Simulation summary

We ran DFT (PBEsol) on the (11-20) surface of PbSnSTe (R3m) (4.3 Å film) and found that its ionization energy is 4.69 eV. We ran DFT (PBE) on a two-dimensional (2D) nanosheet of BiSbSeTe2 and found that its ionization energy is 5.20 eV. We ran LAK on Sb_{Cd} in a sheet of CdCl2 (with 25% antimony) and found that its ionization energy is 5.60 eV. We ran DFT (PBEsol) on the (11-20) surface of Na5Cl4Br (R-3m) (6.0 Å film) and found that its ionization energy is 5.87 eV. We ran PBE+D4 on the (11-20) facet of ordered AlP0.5As0.5 (No. 156) (9.8 Å slab) and found that its ionization energy is 5.62 eV. We ran AM05 on the (11-20) facet of ordered KCl0.6Br0.4 (No. 166) (6.8 Å slab) and found that its ionization energy is 5.16 eV. We ran HSE06@PBE on a two-dimensional (2D) nanosheet of PtSnS2Se2 (No. 10) (2L) and found that its ionization energy is 6.38 eV. When v_{Hf}^{0} (next to 1 S and 5 Se) in a sheet of HfSSe (cell size N_atoms = 27) is calculated with DFT (PBE) (remark: doubtful), the ionization energy is 6.17 eV. We ran HSE06@PBE on the (100) facet of rutile MgF2 (No. 136) (4.6 Å slab) and found that its ionization energy is 11.26 eV. We ran DFT (LDA) on a two-dimensional (2D) nanosheet of MoTe2 and found that its ionization energy is 5.15 eV. When v_{W}^{0} (next to 5 S and 1 Te) in a sheet of W3S5Te (cell size N_atoms = 27) is calculated with DFT (r2SCAN) (remark: doubtful), the ionization energy is 5.01 eV. We ran rVV10 on a two-dimensional (2D) nanosheet of ordered GeSb2Se0.5Te3.5 (No. 8) (layer count 1) (remark: doubtful) and found that its ionization energy is 4.71 eV. When a sheet of In4TeSSe2 (Cm) (2 layers) is calculated with r2SCAN+rVV10 (remark: doubtful), the ionization energy is 6.04 eV. We ran PBE0@PBE on the (010) facet of ordered Hf0.5Zr0.5O2 (No. 11) (7.1 Å slab) and found that its ionization energy is 7.40 eV. We ran LAK on the (010) facet of ordered AlP0.4As0.4Sb0.2 (No. 44) (4.0 Å slab) and found that its ionization energy is 5.10 eV. When the (11-20) facet of Ge4Si3C (No. 156) (9.4 Å slab) is calculated with DFT (r2SCAN), the ionization energy is 4.72 eV. When the (110) surface of zinc-blende ZnSe (F-43m) (6.0 Å film) is calculated with HSE06@PBE, the ionization energy is 6.34 eV. Experimentally, it has an ionisation energy of 6.82 eV ((110) face). We ran DFT (r2SCAN) on the (11-20) surface of CdZnSeTe (R3m) (19.7 Å film) and found that its ionization energy is 5.69 eV. When a two-dimensional (2D) nanosheet of BN (No. 187) (3L) is calculated with DFT (PBEsol), the ionization energy is 5.85 eV. We ran DFT (PBE) on the (11-20) facet of ordered ZnS0.2Se0.4Te0.4 (No. 160) (4.1 Å slab) and found that its ionization energy is 5.70 eV. When the (110) facet of ordered Sn0.25Si0.25Ge0.5 (No. 122) (H-terminated 6.3 Å slab) is calculated with DFT (PBE), the ionization energy is 4.72 eV. We ran HSE06@PBE on the (11-20) surface of ZnCdSe2 (R3m) (4.1 Å film) and found that its ionization energy is 6.40 eV. We ran DFT (PBEsol) on the (010) surface of Sr3As4 (Fdd2) (4.4 Å film) and found that its ionization energy is 3.44 eV. We ran rev-vdW-DF2 on a sheet of W3S3TeSe2 (Cm) (2 layers) (remark: doubtful) and found that its ionization energy is 6.00 eV.